Calculated properties

Within PBEsol, fcc Ti is found to have a lattice parameter along the a axis of 4.048 Å, a crystallographic density D$_{x}$ of 4.793 g/cc and a mean NN distance of 2.862 Å. In the lab, Ti (fcc, Fm-3m) shows a = 4.116 Å (film, nanostructure, nanocrystalline, ECR plasma sputtered on NaCl, X-ray and electron diffraction). In the lab, Ti (α, hcp, P63/mmc) shows a density of 4.507 g/cm³.
Within PBEsol, trigonal hafnium tantalum nitride (HfTaN$_{2}$) [P$\bar{3}$m1, no. 164] is found to have a lattice parameter along the a axis of 2.980 Å, a c lattice constant of 5.813 Å, a crystallographic density D$_{x}$ of 14.39 g/cc and a mean NN distance of 2.235 Å.
Within PBEsol, trigonal Zn$_{2}$BeS$_{2}$Se [P3m1, no. 156] is found to have a lattice parameter along the a axis of 3.736 Å, a c lattice constant of 9.210 Å, a crystallographic density D$_{x}$ of 4.218 g/cc, a mean NN distance of 2.231 Å, a minimum first-shell distance around Zn of 2.303 Å and a distance from Zn to its farthest first-shell neighbor of 2.419 Å.
Within PBEsol, rhombohedral sodium thallium oxide (NaTlO$_{2}$) [R$\bar{3}$m, no. 166] (ε$_{biax}$ = -3% in the (0001) plane) is found to have a lattice parameter along the a axis of 3.267 Å, a c lattice constant of 16.86 Å, a crystallographic density D$_{x}$ of 8.292 g/cc, a mean NN distance of 2.319 Å, a minimum first-shell distance around Na of 2.424 Å and a distance from Na to its farthest first-shell neighbor of 2.424 Å. Experimentally, unstrained NaTlO2 (α-NaFeO2 type, R-3m) has a = 3.35, c = 16.52 Å.
Within PBEsol, rock-salt CaSe [Fm-3m] is found to have a lattice parameter along the a axis of 5.876 Å, a crystallographic density D$_{x}$ of 3.898 g/cc, a mean NN distance of 2.938 Å and an average bond length from Ca to its 6 closest atoms of 2.938 Å. Measurements on CaSe (Fm-3m) find a = 5.91 Å (rocksalt) and a density of 3.8 g/cm³ (cubic, 298 K).
Within PBEsol, T2-Al$_{2}$MgC$_{2}$ (ε$_{biax}$ = +1.6% in the (11$\bar{2}$0) plane) is found to have a lattice parameter along the a axis of 3.410 Å, a c lattice constant of 5.865 Å, a crystallographic density D$_{x}$ of 2.909 g/cc, a mean NN distance of 2.109 Å, a minimum first-shell distance around C of 2.009 Å and a distance from C to its farthest first-shell neighbor of 2.220 Å. Measurements on unstrained Al2MgC2 (P-3m1) find a = 3.377 Å.
zinc-blende ZnS [F-43m] (at 2.5 GPa) was studied in PBEsol, where its lattice parameter along the a axis equals 5.300 Å, its crystallographic density D$_{x}$ equals 4.348 g/cc, its mean NN distance equals 2.295 Å, its minimum first-shell distance around S equals 2.295 Å, its distance from S to its farthest first-shell neighbor equals 2.295 Å and its relative change in volume ΔV/V$_{0}$ equals -2.859 %. When ZnS (α, cubic, F-43m) at ambient pressure is measured, the density is 4.09 g/cm³ (293 K). When ZnS (β, F-43m) at ambient pressure is measured, a = 5.409 Å (300 K).
AlBPSb [P3m1] (at 3 GPa) was studied in PBEsol, where its lattice parameter along the a axis equals 3.712 Å, its c lattice constant equals 6.284 Å, its crystallographic density D$_{x}$ equals 4.218 g/cc, its mean NN distance equals 2.136 Å, its minimum first-shell distance around P equals 1.971 Å and its distance from P to its farthest first-shell neighbor equals 1.971 Å.
LaI [P63/mmc] was studied in r2SCAN, where its lattice parameter along the a axis equals 3.975 Å, its c lattice constant equals 9.775 Å, its crystallographic density D$_{x}$ equals 6.599 g/cc and its mean NN distance equals 3.353 Å. In experiments on it, a = 3.929, c = 9.712 Å (diffraction).
Within PBEsol, orthorhombic LaPd intermetallic [Cmcm, no. 63] is found to have a lattice parameter along the a axis of 3.922 Å, a unit-cell edge length b of 10.91 Å, a c lattice constant of 4.583 Å, a crystallographic density D$_{x}$ of 8.306 g/cc and a mean NN distance of 3.003 Å. In the lab, it shows a = 3.947, b = 11.036, c = 4.663 Å (Guinier powder diffraction, on the paper's own axes).
trigonal magnesium zinc oxide (MgZnO$_{2}$) [P3m1, no. 156] (ε$_{biax}$ = +1% in the (0001) plane) was studied in PBEsol, where its lattice parameter along the a axis equals 3.298 Å, its c lattice constant equals 5.058 Å, its crystallographic density D$_{x}$ equals 4.241 g/cc, its mean NN distance equals 1.978 Å, its minimum first-shell distance around Zn equals 1.983 Å and its distance from Zn to its farthest first-shell neighbor equals 1.987 Å.
Within PBEsol, L11 CuPt [R$\bar{3}$m, no. 166] is found to have a lattice parameter along the a axis of 2.705 Å, a c lattice constant of 12.70 Å, a crystallographic density D$_{x}$ of 16.02 g/cc, a mean NN distance of 2.630 Å, a minimum first-shell distance around Pt of 2.630 Å and a distance from Pt to its farthest first-shell neighbor of 2.705 Å. When it is measured, a = 2.7, c = 12.9 Å (L1_1 (rhombohedral, ordered)). When CuPt (hongshiite, R-3m) is measured, the density is 15.63 g/cm³.